Computed values

1. LiSmSi [P4/nmm]: vdW-DF-cx mean atomic volume 20.5 Å^3/atom
2. Li8Ti12B32I [R-3m]: DFT (r2SCAN) mean atomic volume 10.5 Å^3/atom
3. TlW2O6F [C2]: r2SCAN+rVV10 mean atomic volume 14.9 Å^3/atom
4. Hf2TiCo2Hg2 [I4/mmm]: DFT (r2SCAN) mean atomic volume 17.3 Å^3/atom
5. PuB2O6 [C2/c]: r2SCAN+rVV10 mean atomic volume 12.4 Å^3/atom
6. Y3IrPd3 [R-3]: DFT (r2SCAN) mean atomic volume 20.4 Å^3/atom
7. CaH2 [P-3m1]: HSE06+D3 mean atomic volume 14.1 Å^3/atom; vs observed: CaH2 (Pnma): volume 11.98 Å³/atom (diffraction)
8. MgPd4 [Cmmm]: DFT (r2SCAN) mean atomic volume 15.1 Å^3/atom
9. epsilon carbide (Fe3C): DFT (r2SCAN) mean atomic volume 10.2 Å^3/atom; vs observed: Fe3C (Pnma): volume 9.67 Å³/atom (120 K, diffraction)
10. Nb2Co2AlSb [I-42d]: DFT (r2SCAN) mean atomic volume 16.5 Å^3/atom
11. Sn2Nb2O7 [C2/c]: hybrid DFT (HSE06) mean atomic volume 15.3 Å^3/atom
12. Y2ScNbO7 [Imma]: DFT (r2SCAN) mean atomic volume 12.6 Å^3/atom